At the HSE06 level, Mo2TaTi in Pmmm, orthorhombic shows a ΔH_f of -0.04 eV/atom. According to PET-OMAD-S (machine-learned potential), MoTa2Si6 in C222, orthorhombic has a ΔH_f of -0.56 eV/atom. At the OFR2 level, Ta2ZnO6 in P42/mnm, tetragonal (remark: doubtful: it includes the strain energy of another functional's geometry) shows a ΔH_f of -2.61 eV/atom. At the rMS-RPBEl level, Cs2SeF2BrCl3 in Fmm2, orthorhombic shows a ΔH_f of -1.41 eV/atom. At the r2SCAN level, PbSn4GeSi2 in Cm, monoclinic shows a ΔH_f of 0.17 eV/atom. According to rVV10, Hf2WTiSi4 in Pmm2 (remark: doubtful: it includes the strain energy of another functional's geometry) has a ΔH_f of -0.21 eV/atom. According to optPBE-vdW, InAuMg in F-43m, cubic has a ΔH_f of -0.41 eV/atom. According to SCAN+rVV10, TaO2H in R3m, rhombohedral has a ΔH_f of -1.82 eV/atom. At the optB86b-vdW level, B5P2AsBi2 in C2, monoclinic (remark: doubtful: it includes the strain energy of another functional's geometry) shows a ΔH_f of 0.23 eV/atom. At the rev-vdW-DF2 level, ordered Sr2AsCl0.5Br0.5 in P2/m, monoclinic shows a ΔH_f of -1.73 eV/atom. According to HSE06, CaNb2O6 in C2/m has a ΔH_f of -2.97 eV/atom. Experiment gives CaNb2O6 (Pbcn) a formation enthalpy of -2664 kJ/mol, or -3.068 eV/atom (powder, 298.15 K). At the rMS-RPBEl level, SrZn2Y in Fm-3m shows a ΔH_f of -0.15 eV/atom. According to PET-OMAD-S+D3(BJ) (machine-learned potential), AuAg3S2 in R32, rhombohedral has a ΔH_f of 0.04 eV/atom. At the AM05 level, Al9RuMo2 in P312, trigonal shows a ΔH_f of -0.24 eV/atom. According to AM05, PtMgAs in F-43m, cubic has a ΔH_f of -0.57 eV/atom. According to BLYP, BaMg3Se4 in Pm-3m (remark: doubtful: it includes the strain energy of another functional's geometry) has a ΔH_f of -1.34 eV/atom. At the LDA level, PbAuLa in P63mc, hexagonal (remark: doubtful: it includes the strain energy of another functional's geometry) shows a ΔH_f of -0.75 eV/atom. At the r2SCAN level, ZrTl2Br6 in R-3, rhombohedral (remark: doubtful: it includes the strain energy of another functional's geometry) shows a ΔH_f of -1.51 eV/atom. At the r2SCAN level, AlGaInP2As in Cm, monoclinic shows a ΔH_f of -0.51 eV/atom. At the HSE06 level, MgHf2N in Cmcm, orthorhombic shows a ΔH_f of -0.85 eV/atom. According to HSE06, AgTiHf2 in P4/mmm, tetragonal has a ΔH_f of -0.01 eV/atom. At the PBEsol level, Ru3Co3Ta2 in Fmmm, orthorhombic shows a ΔH_f of -0.20 eV/atom. At the SOGGA level, Sn3AuSr in I4mm, tetragonal shows a ΔH_f of -0.50 eV/atom. At the PBEsol level, KScSe2 in R-3m shows a ΔH_f of -1.63 eV/atom.